[r²SCAN] MgSiN2 [P-4m2]: theoretical bandgap energy = 3.69 eV [observed: MgSiN2 (wurtzite-type superstructure, orthorhombic, Pna21): band gap = 5.6 eV (powder, X-ray absorption and emission spectroscopy)]
[r²SCAN] CaCu9Zn4 [I4/mcm]: modulus of rigidity = 32 GPa, modulus of elasticity = 87 GPa
[r²SCAN] Na2InBO4 [I-4]: net magnetic moment μ = 0.00 Bohr magnetons per atom
[HSE] FeSeS [Pmn21]: theoretical direct band gap = 2.47 eV
[r²SCAN] Heusler Co2MnGe: atomic volume = 11.5 Å3/atom
[r²SCAN] PbBi2Si3O9(TeO3) [P213], (100) surface: surface formation energy = 0.81 J/m^2
[r²SCAN] Na4CdTl3 [P-4m2]: ΔEf = -0.18 eV/atom
[HSE] hexagonal La2O3 [P-3m1]: net magnetic moment μ = 0.00 Bohr magnetons per atom
[r²SCAN] Ba3SiO [I4/mcm], (101) surface: surface formation energy = 0.60 J/m^2
[r2SCAN+rVV10] Nb2NiSe6 [P-3m1]: ΔEf = -0.78 eV/atom
[Boltzmann equation in PET-MAD, on a structure that the potential relaxed and DFT didn't] MgHgAu4O8 [P2/c], temperature: 300: Tr(κL)/3 at 300 K (BTE, ML interatomic potential) = 2.12 W m⁻¹ K⁻¹, highest principal lattice thermal conductivity at 300 K from the Peierls–Boltzmann equation with a machine-learned force field = 2.21 W m⁻¹ K⁻¹, MLIP-BTE phonon thermal conductivity at 300 K, minimised over all directions = 2.06 W m⁻¹ K⁻¹, max/min LTC anisotropy at 300 K (MLIP-BTE) = 1.08, average isotopically pure lattice thermal conductivity at 300 K (BTE, machine-learning potential) = 2.13 W m⁻¹ K⁻¹, mean relative phonon linewidth at 300 K (BTE, machine-learning potential) = 3.43 %
[Boltzmann equation in the hybrid HSE06] Sr2Th5V8O32 [P-4], temperature: 300: mean frequency-normalised phonon linewidth at 300 K from HSE06 Boltzmann transport = 2.35 %, coherence (tunnelling) conductivity normalised to total κL at 300 K (HSE06 + BTE) = 23.13 %